First-principles data

PbSb2O6-type O₆Sb₂Sr
functional: PBEsol
unit-cell edge length a: 5.312 Å
c: 5.370 Å
ρ: 5.405 g/cc
average nearest-neighbor distance: 2.069 Å
shortest nearest-neighbor distance: 2.010 Å
observed: a = 5.272, c = 5.366 Å (294 K, diffraction)

ordered GaS₀.₅Se₀.₅, freestanding sheet
functional: PBE
unit-cell edge length a: 3.732 Å
average nearest-neighbor distance: 2.437 Å
thickness between the outermost atoms: 4.750 Å
mean interatomic distance between sulfur and its 3 nearest neighbouring atoms: 2.398 Å

ordered Mg₀.₇₅Zn₀.₂₅O in Pm3̄m, cubic
functional: PBEsol
unit-cell edge length a: 4.228 Å
ρ: 4.445 g/cc
average nearest-neighbor distance: 2.114 Å
mean interatomic distance between magnesium and its 6 nearest neighbouring atoms: 2.114 Å

ordered Ga₀.₆₂₅Al₀.₃₇₅Se in P3m1, trigonal, Cd_Al defect (site 2 of 3), 8.33% Cd-doped
functional: PBE+D3(BJ)
unit-cell edge length a: 3.775 Å
c: 31.76 Å
⟨dNN⟩ (dopant site, 4-fold coordination): 2.606 Å
relative change in volume per atom: 0.086 %

Fe2P-type GePt₂
functional: PBEsol
unit-cell edge length a: 6.764 Å
c: 3.456 Å
ρ: 16.84 g/cc
average nearest-neighbor distance: 2.486 Å
shortest nearest-neighbor distance: 2.435 Å
observed: a = 6.683, c = 3.527 Å (Fe2P type)

AsCl₅Mg₄ in P31m, trigonal
functional: PBEsol
unit-cell edge length a: 7.481 Å
c: 5.135 Å

CrO₄Ta in Cmmm, orthorhombic
functional: PBE
unit-cell edge length a: 6.519 Å
b: 6.640 Å
c: 3.075 Å

CuO₆Pb₂Te in I4/m, tetragonal, F_O defect (1-fold site), 1 of 30 replaced
functional: r2SCAN
unit-cell edge length a: 5.477 Å
c: 8.931 Å
average distance from the dopant site to its nearest neighbor: 2.215 Å
relative change in volume per atom: 3.400 %

ordered Si₀.₇₅Ge₀.₂₅ in P4̄m2, tetragonal, As_Si defect (next to 4 Si), 1 of 24 replaced
functional: r2SCAN
unit-cell edge length a: 3.888 Å
c: 5.475 Å
⟨dNN⟩ (dopant site, 4-fold coordination): 2.431 Å
relative change in volume per atom: 0.043 %

ordered SnS₁.₅Se₀.₅ in Ima2, orthorhombic, Bi_Se defect, 1 of 4 replaced
functional: PBE
unit-cell edge length a: 7.582 Å
b: 10.85 Å
c: 7.427 Å
⟨dNN⟩ (dopant site, 3-fold coordination): 3.092 Å
relative change in volume per atom: 0.821 %

Ge2Si5 in R-3m
functional: PBEsol
unit-cell edge length a: 3.887 Å
c: 66.55 Å

IrRu in P6̄m2, hexagonal
functional: PBEsol
unit-cell edge length a: 2.707 Å
c: 4.319 Å

rock-salt HfC in Fm-3m
functional: PBE
unit-cell edge length a: 4.647 Å
ρ: 12.61 g/cc
average nearest-neighbor distance: 2.324 Å
shortest nearest-neighbor distance: 2.324 Å
observed: a = 4.648 Å (B1), density 12.67 g/cm³ (NaCl type, X-ray density)

BiBr₄O₄Sb₃, freestanding sheet
functional: r2SCAN
unit-cell edge length a: 5.415 Å
thickness between the outermost atoms: 5.681 Å

ordered Sn₀.₅Si₁.₅Ge₃Pb in P31m, trigonal, In_Pb defect, 1 of 6 replaced
functional: r2SCAN
unit-cell edge length a: 7.149 Å
c: 6.930 Å
⟨dNN⟩ (dopant site, 4-fold coordination): 2.586 Å
relative change in volume per atom: -0.789 %

ordered Cd₀.₂₅Zn₀.₇₅O in Cm, monoclinic, Y_Zn defect (site 5 of 6), 1 of 12 replaced
functional: PBE
unit-cell edge length a: 12.41 Å
b: 3.398 Å
c: 11.87 Å
⟨dNN⟩ (dopant site, 4-fold coordination): 2.168 Å
relative change in volume per atom: 2.760 %